Formula; Symmetry; Theory; Remark; Result; experiment
Ce2Ti2O5S2; I4/mmm, No. 139; PBEsol+U; has imaginary modes; "electronic permittivity 7.39; refractive index 2.72; birefringence 0.082; reflectance below the gap 0.214; electronic polarisability 27.9 Å³ per formula unit; highest polar longitudinal frequency 1004 cm-1"; -
Ga2GeTe; I-42d, No. 122; r²SCAN and r²SCAN+rVV10; -; "electronic permittivity 13.6; ionic permittivity 2.51; refractive index 3.69; birefringence 0.024; reflectance below the gap 0.329; electronic polarisability 20.2 Å³ per formula unit"; -
Ce(IO3)4; P42/n, No. 86; r²SCAN and r²SCAN+rVV10; -; "electronic permittivity 4.78; ionic permittivity 8.74; refractive index 2.19; birefringence 0.184; reflectance below the gap 0.139; electronic polarisability 33.9 Å³ per formula unit"; -
HfAuAl; F-43m, No. 216; DFT (r2SCAN); -; "electronic permittivity 17.7; ionic permittivity 3.26; refractive index 4.20; birefringence 0.000; reflectance below the gap 0.379; electronic polarisability 12.3 Å³ per formula unit"; -
antifluorite potassium oxide; Fm-3m, No. 225; DFT (r2SCAN); -; "electronic permittivity 2.93; ionic permittivity 5.01; refractive index 1.71; birefringence 0.000; reflectance below the gap 0.069; electronic polarisability 6.02 Å³ per formula unit"; -
ZnCo2Se4; Fd-3m; hybrid DFT (HSE06); -; "electronic permittivity 11.1; refractive index 3.33; birefringence 0.000; reflectance below the gap 0.290; electronic polarisability 23.8 Å³ per formula unit"; -
Zr2Pd2GaSb; I-42d, No. 122; DFT (r2SCAN); -; "electronic permittivity 18.9; ionic permittivity 4.01; refractive index 4.35; birefringence 0.007; reflectance below the gap 0.392; electronic polarisability 25.1 Å³ per formula unit"; -
palladium(II) oxychloride (Pd2OCl2); I41/amd, No. 141; DFT (r2SCAN); -; "electronic permittivity 6.36; ionic permittivity 1.15; refractive index 2.52; birefringence 0.152; reflectance below the gap 0.187; electronic polarisability 15.3 Å³ per formula unit"; -
gallium selenide (GaSe); P-6m2, No. 187; r²SCAN and r²SCAN+rVV10; -; "electronic permittivity 6.86; ionic permittivity 2.11; refractive index 2.62; birefringence 0.332; reflectance below the gap 0.200; electronic polarisability 7.74 Å³ per formula unit"; electronic permittivity = 6.71 (ε, single crystal, in the basal plane, 298 K, reflectance and transmittance), refractive index = 2.993 (at 630 nm, in the basal plane, quoted from Abdullaev 1975), size of the birefringence = 0.34
Ba5As4; Cmce, No. 64; hybrid DFT (HSE06); -; "electronic permittivity 8.31; refractive index 2.88; birefringence 0.041; reflectance below the gap 0.235; electronic polarisability 52.5 Å³ per formula unit"; -
Y2GeTe4; C2/m, No. 12; r²SCAN and r²SCAN+rVV10; -; "electronic permittivity 12.2; ionic permittivity 33.8; refractive index 3.49; birefringence 0.355; reflectance below the gap 0.308; electronic polarisability 42.9 Å³ per formula unit"; -
BaNd2CuO5; P4/mbm, No. 127; r²SCAN and HSE06; -; "electronic permittivity 4.44; ionic permittivity 16.2; refractive index 2.11; birefringence 0.024; reflectance below the gap 0.127; electronic polarisability 16.8 Å³ per formula unit"; -
AgIn2SbTe2; I-4m2; hybrid DFT (HSE06); -; "electronic permittivity 10.4; refractive index 3.23; birefringence 0.041; reflectance below the gap 0.278; electronic polarisability 36.8 Å³ per formula unit"; -
orthorhombic silicon disulfide; -; hybrid DFT (HSE06); -; "electronic permittivity 3.85; refractive index 1.96; birefringence 0.350; reflectance below the gap 0.105; electronic polarisability 8.48 Å³ per formula unit"; -
CuGe2P3; Cc, No. 9; DFT (r2SCAN); -; "electronic permittivity 15.9; ionic permittivity 1.33; refractive index 3.99; birefringence 0.202; reflectance below the gap 0.359; electronic polarisability 22.8 Å³ per formula unit"; -
Na4Mn2O5; Fddd, No. 70; hybrid DFT (HSE06); -; "electronic permittivity 3.53; refractive index 1.88; birefringence 0.317; reflectance below the gap 0.093; electronic polarisability 14.3 Å³ per formula unit"; -
CaNb2F12; C2, No. 5; r²SCAN and r²SCAN+rVV10; -; "electronic permittivity 2.26; ionic permittivity 3.57; refractive index 1.50; birefringence 0.007; reflectance below the gap 0.041; electronic polarisability 15.0 Å³ per formula unit"; -
CoSb2O6; P-31m; r²SCAN+U and HSE06; -; "electronic permittivity 3.85; ionic permittivity 6.36; refractive index 1.96; birefringence 0.159; reflectance below the gap 0.105; electronic polarisability 12.2 Å³ per formula unit"; -
CsCl-type barium telluride; -; hybrid DFT (HSE06); -; "electronic permittivity 6.91; refractive index 2.63; birefringence 0.000; reflectance below the gap 0.201; electronic polarisability 11.8 Å³ per formula unit"; "BaTe (cubic, Fm-3m): refractive index = 2.44 (at 589 nm, 298 K); BaTe (rock-salt, Fm-3m): electronic permittivity = 5.66"
Ga3AlO6; P-1, No. 2; hybrid DFT (HSE06); -; "electronic permittivity 3.42; refractive index 1.85; birefringence 0.030; reflectance below the gap 0.089; electronic polarisability 10.8 Å³ per formula unit"; -
calcium orthostannate (Ca2SnO4); Imma, No. 74; hybrid DFT (HSE06); -; "electronic permittivity 3.23; refractive index 1.80; birefringence 0.092; reflectance below the gap 0.081; electronic polarisability 10.4 Å³ per formula unit"; -
Zn2MnPN4; I-42m, No. 121; hybrid DFT (HSE06); -; "electronic permittivity 7.68; refractive index 2.77; birefringence 0.504; reflectance below the gap 0.221; electronic polarisability 14.1 Å³ per formula unit"; -
Rb2LiDyBr6; Fm-3m, No. 225; hybrid DFT (HSE06); -; "electronic permittivity 3.05; refractive index 1.75; birefringence 0.000; reflectance below the gap 0.074; electronic polarisability 30.9 Å³ per formula unit"; -
La3MoO7; P212121, No. 19; hybrid DFT (HSE06); -; "electronic permittivity 4.52; refractive index 2.12; birefringence 0.067; reflectance below the gap 0.130; electronic polarisability 21.2 Å³ per formula unit"; -
BaMg3TiN4; Cm; DFT (r2SCAN); -; "electronic permittivity 5.87; ionic permittivity 10.3; refractive index 2.42; birefringence 0.076; reflectance below the gap 0.173; electronic polarisability 18.5 Å³ per formula unit"; -
LaIrF7; P21/c, No. 14; hybrid DFT (HSE06); -; "electronic permittivity 2.44; refractive index 1.56; birefringence 0.014; reflectance below the gap 0.048; electronic polarisability 11.1 Å³ per formula unit"; -
BaCu2(PO4)2; P-1; r²SCAN and HSE06; -; "electronic permittivity 2.84; ionic permittivity 5.02; refractive index 1.69; birefringence 0.065; reflectance below the gap 0.065; electronic polarisability 16.5 Å³ per formula unit"; -
Sr2AlGeP; P21/m, No. 11; r²SCAN and r²SCAN+rVV10; -; "electronic permittivity 11.8; ionic permittivity 7.80; refractive index 3.44; birefringence 0.814; reflectance below the gap 0.302; electronic polarisability 26.5 Å³ per formula unit"; -
GePO3F; P21/c; hybrid DFT (HSE06); -; "electronic permittivity 2.76; refractive index 1.66; birefringence 0.072; reflectance below the gap 0.062; electronic polarisability 7.44 Å³ per formula unit"; -
Sr2ZnO3; Pnma, No. 62; DFT (r2SCAN); -; "electronic permittivity 3.78; ionic permittivity 9.44; refractive index 1.94; birefringence 0.041; reflectance below the gap 0.103; electronic polarisability 10.1 Å³ per formula unit"; -
Rb3CoO2; Pnma; hybrid DFT (HSE06); -; "electronic permittivity 3.31; refractive index 1.82; birefringence 0.077; reflectance below the gap 0.085; electronic polarisability 15.2 Å³ per formula unit"; -
CoMn2O4; I41/amd; hybrid DFT (HSE06); -; "electronic permittivity 4.88; refractive index 2.21; birefringence 0.295; reflectance below the gap 0.142; electronic polarisability 10.3 Å³ per formula unit"; -